{"compound": "orthorhombic ScCuSn", "space_group": "Pnma, #62", "method": "DFT-PBEsol", "ρ [g/cc]": 6.81, "N(E_F) [per eV per atom]": 0.53}
{"compound": "rhombohedral K2SnTeO6", "space_group": "R3, #146", "method": "DFT-r2SCAN", "net spin moment [μ_B/atom]": 0.00}
{"compound": "cubic BaFeO3", "method": "DFT-r2SCAN", "net spin moment [μ_B/atom]": 0.80, "expt.": "saturation moment per atom 0.7 μB (cubic perovskite, powder, in a saturating field, magnetisation)"}
{"compound": "tetragonal BaNi2B2", "space_group": "I4/mmm, #139", "method": "DFT-r2SCAN", "net spin moment [μ_B/atom]": 0.00}
{"compound": "Cu4TiS4", "space_group": "P-43m", "method": "r²SCAN+rVV10", "atomic volume [Å³ per atom]": 16.9}
{"compound": "BaIrBe", "space_group": "P4/nmm", "system": "(001) surface", "method": "r²SCAN+rVV10", "vacuum work function [eV]": 2.24}
{"compound": "W–16Mo–4Re strained −0.5% glide, +1% normal", "method": "VASP (PBE) with the Peierls-Nabarro model", "G [GPa]": 150, "shear elastic constant C′ [GPa]": 161, "Peierls stress [GPa]": 4.21}
{"compound": "orthorhombic SrZrO3", "space_group": "Pnma, #62", "method": "DFT-HSE06", "calculated smallest direct band-gap energy E_g,dir [eV]": 4.90}
{"compound": "hexagonal WNi2P3", "space_group": "P-6m2, #187", "method": "DFT-r2SCAN", "ΔH_f [eV per atom]": -0.47}
{"compound": "hexagonal BaPdAg", "space_group": "P63/mmc, #194", "method": "DFT-PBEsol", "ΔH_f [eV per atom]": -0.33}
{"compound": "orthorhombic Th2N2SeBr(100) surface", "space_group": "Cmce, #64", "method": "DFT-r2SCAN", "IE (semilocal DFT) [eV]": 4.79, "electron affinity (semilocal DFT) [eV]": 4.00}
{"compound": "rhombohedral KCu2MnO6", "space_group": "R-3, #148", "method": "r²SCAN+U", "net spin moment [μ_B/atom]": 0.00}